Computed values

Task: estimate the optB88-vdW result for tetragonal TaGe (#141) (remark: doubtful: it includes the strain energy of another functional's geometry).
Answer: ΔHf 0.12 eV/atom

Q: What does PBE0 give for SrMg2H6 (P4/mmm)?
A: The lowest zone-center optical phonon frequency (negative if imaginary) is 164.4 cm⁻¹.

As measured, Na (Im-3m) has a volume of 37.71 Å³/atom (5 K, diffraction).
Task: estimate the HSE06 result for bcc Na.
Answer: average volume per atom 37.6 Å^3/atom

Task: estimate the BLYP result for rock-salt SnTe (Fm-3m) (+3% uniaxial strain along [110]).
Answer: E_strain 4.661 meV per atom and applied uniaxial stress (σ > 0 for tension) 1.383 GPa

Task: estimate the HISS+SOC result for InAl (C2/m) (remark: doubtful: it relaxed to a cell whose proportions differ from the given one's by over 8%).
Answer: calculated Eg 0.00 eV

Task: estimate the r2SCAN result for monoclinic Zr₂MgN (#12) (remark: doubtful).
Answer: near-Fermi-level density of states (DOS, window half-width ≈ 0.4 eV) 0.555 states/eV per atom

Q: What does HISS give for orthorhombic Pt₄MoHf (#47)?
A: The average volume per atom is 15.6 Å^3/atom.

Q: What does PBEsol+SOC give for hexagonal NiFe₃ (#194) (remark: not the ground state)?
A: The magnetic moment is 2.13 Bohr magnetons per atom.

Q: What does r2SCAN give for triclinic Zn₆S₂TeSe₃ (#1) (uniaxial strain ∥ [001]: -0.75%)?
A: The distance from Te to its farthest first-shell neighbor is 2.598 angstrom and the mean transverse strain ε_trans is 0.219 %.

Task: estimate the r²SCAN+rVV10 result for Pb2MnO2Cl2 (I4/mmm) (remark: without LO-TO splitting).
Answer: top zone-centre optical mode 481 cm⁻¹

Task: estimate the PBEsol result for Ca3CoC4 (C2/m) (-0.5% biaxial strain in the (100) plane) (remark: doubtful: the cell may not be fully relaxed; without LO-TO splitting).
Answer: top zone-centre optical mode 1626 cm⁻¹

Q: What does PBEsol give for tetragonal BSi₂Sb (#122)?
A: The incompressibility is 97 GPa.

Q: What does LDA give for rhombohedral Al₂Zn₃O₆ (#160)?
A: The hole eff. mass (directional harmonic avg.) is 1.244 m_0.

Task: estimate the HSEsol result for inverse Heusler AlCoTi₂ (remark: doubtful).
Answer: largest local magnetic moment (spin contribution) 1.476 μ_B

Task: estimate the PBEsol result for tetragonal AlGaN₂ (#122) ((001) in-plane biaxial strain of -0.75%).
Answer: E_strain 1.172 meV per atom and average in-plane normal stress (+ tensile, − compressive) -2.044 GPa

Task: estimate the HISS result for triclinic Ga₂Sb₂TeS₃Se₂ (#1) (at the lattice parameters of Ga₂Al₂TeS₃Se₂).
Answer: calculated lowest direct band-gap energy E_dir 1.143 eV